Computed values

compound; symmetry; system; functional; remark; result; experiment
BiSb3S3Te3; -; neutral S-on-Te antisite (site 1 of 3) in a sheet, 20-atom cell, from the pure elements; WC; doubtful: it includes the strain energy of another functional's geometry; defect formation enthalpy ΔHf -0.14 eV; -
orthorhombic Sn2S3Se; Imm2; substitutional N on the S site (site 3 of 3), 1/12 substitution; MACE-MPA-0 (machine-learned potential); -; substitution energy E_sub 2.49 eV; -
rhombohedral ScGa3O6; R3; -; LDA; doubtful: it includes the strain energy of another functional's geometry; formation energy referenced to the R-3c phases of Sc2O3 and Ga2O3 24.36 meV/atom; -
monoclinic W2S3Se; Cm; nanosheet, 1 layer thick; GGA-PBE; -; E_vac − E_CBM 3.62 eV; -
monoclinic tungsten diarsenide; C2/m; neutral As monovacancy (6-fold site), 36 atoms/cell; AM05; -; DOS near EF (about ±0.4 eV) 0.478 states/eV per atom; -
CuAu-type MgIn(110) surface; -; 11.6 Å thick film; LDA; -; workfunction 4.21 eV; -
WC-type tungsten mononitride(11-20) surface; -; 8.5 Å thick film; r²SCAN; -; surface energy 1.85 J/m²; -
monoclinic TaV4; C2/m; -; GGA-PBE; -; V/N 14.6 Å³ per atom; -
cubic elemental mercury(001) surface; Im-3m; 5.7 Å thick film; GGA-PBE; -; E_vac − E_CBM 3.90 eV; -
α-quartz-type beryllium fluoride(0001) surface; -; 12.2 Å thick film; r2SCAN+D4; -; E_vac − E_CBM 2.24 eV; -
BeO; P42/mnm; neutral O vacancy, 32-atom cell; LDA; -; "calculated max. energy gap near EF 4.773 eV; calculated highest occupied to lowest unoccupied eigenvalue gap 4.773 eV"; undoped BeO (wurtzite, P63mc): band gap 10.6 eV
Al3InGa2P3As3; Cm; Sn substituting for P (site 1 of 2), 1 in 9; GGA-PBEsol; -; "lattice parameter along the a axis 6.969 Å; lattice constant b 11.97 Å; unit-cell parameter c 6.948 Å; average distance from the dopant site to its 4 nearest neighbors 2.614 Å; atomic volume change ΔΩ/Ω0 2.034 %"; -